{"compound": "CdPbP2", "space_group": "I-42d", "method": "optB88-vdW", "C44 [GPa]": 31.25, "highest zone-center phonon frequency of the computed cell [1/cm]": 295.2, "Poisson's ratio (Hill)": 0.301, "longitudinal sound speed in the polycrystalline material [km s⁻¹]": 3.799, "aggregate shear-wave velocity V_S [km s⁻¹]": 2.026, "Debye characteristic temperature from elastic data [K]": 221.0}
{"compound": "trirutile ZnTa2O6", "method": "MACE-MPA-0+D3(BJ) (machine-learned potential)", "C44 [GPa]": 79.30, "Poisson's ratio (Hill)": 0.307}
{"compound": "MnFe3Co3", "space_group": "R3m", "method": "MACE-MPA-0 (machine-learned potential)", "C44 [GPa]": 46.39, "Poisson's ratio (Hill)": 0.313, "longitudinal sound speed in the polycrystalline material [km s⁻¹]": 4.837, "aggregate shear-wave velocity V_S [km s⁻¹]": 2.522, "Debye characteristic temperature from elastic data [K]": 376.1}
{"compound": "Y2Sc2CSn2", "space_group": "I4/mmm", "method": "PBEsol", "C44 [GPa]": 32.78, "Poisson's ratio (Hill)": 0.232, "longitudinal sound speed in the polycrystalline material [km s⁻¹]": 5.278, "aggregate shear-wave velocity V_S [km s⁻¹]": 3.117, "Debye characteristic temperature from elastic data [K]": 365.1}
{"compound": "Sr2PdAg3Zn4", "space_group": "P-4m2", "method": "PET-OMAD-S (machine-learned potential)", "C44 [GPa]": 18.65, "Poisson's ratio (Hill)": 0.407}
{"compound": "PdCu4", "space_group": "C2/m", "method": "PET-OMat-S (machine-learned potential)", "C44 [GPa]": 71.76, "Poisson's ratio (Hill)": 0.357, "longitudinal sound speed in the polycrystalline material [km s⁻¹]": 4.717, "aggregate shear-wave velocity V_S [km s⁻¹]": 2.222, "Debye characteristic temperature from elastic data [K]": 320.1}
{"compound": "La2ZnPtO6", "space_group": "R-3", "method": "SevenNet-0 (machine-learned potential)", "C44 [GPa]": 49.41, "Poisson's ratio (Hill)": 0.359, "longitudinal sound speed in the polycrystalline material [km s⁻¹]": 5.014, "aggregate shear-wave velocity V_S [km s⁻¹]": 2.354, "Debye characteristic temperature from elastic data [K]": 336.4}
{"compound": "SrMnTeO6", "space_group": "P312", "method": "PET-OMat-S (machine-learned potential)", "C44 [GPa]": 34.42, "Poisson's ratio (Hill)": 0.297, "longitudinal sound speed in the polycrystalline material [km s⁻¹]": 5.651, "aggregate shear-wave velocity V_S [km s⁻¹]": 3.034, "Debye characteristic temperature from elastic data [K]": 418.5}
{"compound": "Hf6VCN6", "space_group": "I4/mmm", "method": "PET-OMAD-S (machine-learned potential)", "C44 [GPa]": 117.0, "Poisson's ratio (Hill)": 0.240}
{"compound": "Mg2VI6", "space_group": "P-31m", "method": "PET-OMat-S+D3(BJ) (machine-learned potential)", "C44 [GPa]": 4.95, "Poisson's ratio (Hill)": 0.257}
{"compound": "Hf4Ti3C3N4", "space_group": "R3m", "method": "PET-OMat-S (machine-learned potential)", "C44 [GPa]": 170.1, "Poisson's ratio (Hill)": 0.225}
{"compound": "TlGaSe2", "space_group": "I4/mcm", "method": "r²SCAN+rVV10", "C44 [GPa]": 13.39, "Poisson's ratio (Hill)": 0.299, "longitudinal sound speed in the polycrystalline material [km s⁻¹]": 2.853, "aggregate shear-wave velocity V_S [km s⁻¹]": 1.527, "Debye characteristic temperature from elastic data [K]": 171.6}
{"compound": "NaLi3Au4Br8", "space_group": "R-3m", "method": "PET-OMat-S (machine-learned potential)", "C44 [GPa]": 2.64, "highest zone-center phonon frequency of the computed cell [1/cm]": 245.0, "excess enthalpy over a mechanical mixture of R-3m LiAuBr2 and R-3m NaAuBr2 [meV per atom]": 5.613, "Poisson's ratio (Hill)": 0.356, "longitudinal sound speed in the polycrystalline material [km s⁻¹]": 2.072, "aggregate shear-wave velocity V_S [km s⁻¹]": 0.980}
{"compound": "Sc3Zn4Si2", "space_group": "P-62m", "method": "MACE-MPA-0 (machine-learned potential)", "C44 [GPa]": 82.81, "Poisson's ratio (Hill)": 0.218, "longitudinal sound speed in the polycrystalline material [km s⁻¹]": 5.816, "aggregate shear-wave velocity V_S [km s⁻¹]": 3.491, "Debye characteristic temperature from elastic data [K]": 449.4}
{"compound": "CaZrNbVO8", "space_group": "I-4m2", "method": "BEEF-vdW", "C44 [GPa]": 12.50, "highest zone-center phonon frequency of the computed cell [1/cm]": 886.0, "Poisson's ratio (Hill)": 0.387, "longitudinal sound speed in the polycrystalline material [km s⁻¹]": 6.456, "aggregate shear-wave velocity V_S [km s⁻¹]": 2.773, "Debye characteristic temperature from elastic data [K]": 389.9}
{"compound": "LaAlWO6", "space_group": "P312", "method": "PET-OMat-S (machine-learned potential)", "C44 [GPa]": 47.59, "Poisson's ratio (Hill)": 0.326, "longitudinal sound speed in the polycrystalline material [km s⁻¹]": 5.833, "aggregate shear-wave velocity V_S [km s⁻¹]": 2.961, "Debye characteristic temperature from elastic data [K]": 418.1}
{"compound": "LaPdAgSn2", "space_group": "P4/nmm", "method": "MACE-MPA-0 (machine-learned potential)", "C44 [GPa]": 29.17, "Poisson's ratio (Hill)": 0.359, "longitudinal sound speed in the polycrystalline material [km s⁻¹]": 3.674, "aggregate shear-wave velocity V_S [km s⁻¹]": 1.723, "Debye characteristic temperature from elastic data [K]": 200.1}
{"compound": "Pt7Au2", "space_group": "P-31m", "method": "PET-MAD-S 1.6 (machine-learned potential)", "C44 [GPa]": 26.86, "Poisson's ratio (Hill)": 0.416, "longitudinal sound speed in the polycrystalline material [km s⁻¹]": 3.469, "aggregate shear-wave velocity V_S [km s⁻¹]": 1.316, "Debye characteristic temperature from elastic data [K]": 176.9}
{"compound": "Fe6CoPd3Ni2", "space_group": "P4mm", "method": "PET-OMat-S (machine-learned potential)", "C44 [GPa]": 100.2, "Poisson's ratio (Hill)": 0.234}
{"compound": "Ti5TaIn4", "space_group": "P4/mmm", "method": "PET-OMat-S (machine-learned potential)", "C44 [GPa]": 70.55, "Poisson's ratio (Hill)": 0.320, "longitudinal sound speed in the polycrystalline material [km s⁻¹]": 4.426, "aggregate shear-wave velocity V_S [km s⁻¹]": 2.276, "Debye characteristic temperature from elastic data [K]": 284.1}
{"compound": "YAgIn", "space_group": "P-62m", "method": "PET-OMat-S (machine-learned potential)", "C44 [GPa]": 46.56, "highest zone-center phonon frequency of the computed cell [1/cm]": 149.8, "Poisson's ratio (Hill)": 0.293, "longitudinal sound speed in the polycrystalline material [km s⁻¹]": 3.917, "aggregate shear-wave velocity V_S [km s⁻¹]": 2.119, "Debye characteristic temperature from elastic data [K]": 245.4}
{"compound": "chalcopyrite AgGaSe2", "method": "MACE-MPA-0 (machine-learned potential)", "C44 [GPa]": 20.54, "Poisson's ratio (Hill)": 0.347, "longitudinal sound speed in the polycrystalline material [km s⁻¹]": 3.532, "aggregate shear-wave velocity V_S [km s⁻¹]": 1.710, "Debye characteristic temperature from elastic data [K]": 193.5, "experiment": "C44 21.2 GPa (inelastic neutron scattering), Debye temperature 156 K (chalcopyrite)"}
{"compound": "TiPtAu", "space_group": "P4/nmm", "method": "PET-OMat-S (machine-learned potential)", "C44 [GPa]": 74.22, "Poisson's ratio (Hill)": 0.346}
{"compound": "K2SrSnBr6", "space_group": "R3", "method": "SevenNet-l3i5 (machine-learned potential)", "C44 [GPa]": 8.24, "Poisson's ratio (Hill)": 0.346}
{"compound": "zircon-type YbAsO4", "method": "MACE-MPA-0 (machine-learned potential)", "C44 [GPa]": 27.08, "Poisson's ratio (Hill)": 0.400, "longitudinal sound speed in the polycrystalline material [km s⁻¹]": 4.303, "aggregate shear-wave velocity V_S [km s⁻¹]": 1.759, "Debye characteristic temperature from elastic data [K]": 244.8}
{"compound": "SrPdSi3", "space_group": "I4mm", "method": "PET-OMAD-S (machine-learned potential)", "C44 [GPa]": 56.20, "Poisson's ratio (Hill)": 0.293, "longitudinal sound speed in the polycrystalline material [km s⁻¹]": 5.379, "aggregate shear-wave velocity V_S [km s⁻¹]": 2.911, "Debye characteristic temperature from elastic data [K]": 367.8, "experiment": "Debye temperature 359 K (polycrystal, calorimetric, low-temperature heat capacity)"}
{"compound": "Mn2CoZn", "space_group": "P4mm", "method": "MACE-MPA-0 (machine-learned potential)", "C44 [GPa]": 112.3, "Poisson's ratio (Hill)": 0.258}
{"compound": "Pd3AuSn6", "space_group": "R-3m", "method": "PET-OMAD-S (machine-learned potential)", "C44 [GPa]": 27.45, "Poisson's ratio (Hill)": 0.380, "longitudinal sound speed in the polycrystalline material [km s⁻¹]": 3.582, "aggregate shear-wave velocity V_S [km s⁻¹]": 1.574, "Debye characteristic temperature from elastic data [K]": 189.6}
{"compound": "Ta2Nb4VN7", "space_group": "P-6m2", "method": "SevenNet-0 (machine-learned potential)", "C44 [GPa]": 109.2, "Poisson's ratio (Hill)": 0.321}
{"compound": "Ta2NbWC4", "space_group": "P4mm", "method": "PET-OMAD-S (machine-learned potential)", "C44 [GPa]": 92.12, "Poisson's ratio (Hill)": 0.303, "longitudinal sound speed in the polycrystalline material [km s⁻¹]": 6.132, "aggregate shear-wave velocity V_S [km s⁻¹]": 3.257, "Debye characteristic temperature from elastic data [K]": 490.4}
{"compound": "PdPt3Te8", "space_group": "R-3", "method": "PBEsol", "remark": "doubtful: differences from other cells or methods may come from unequal k-meshes, smearings or other settings", "C44 [GPa]": 34.05}
{"compound": "Zr3S5Te", "space_group": "P31m", "method": "PET-MAD-S 1.6+D3(BJ) (machine-learned potential)", "C44 [GPa]": 5.22, "Poisson's ratio (Hill)": 0.237}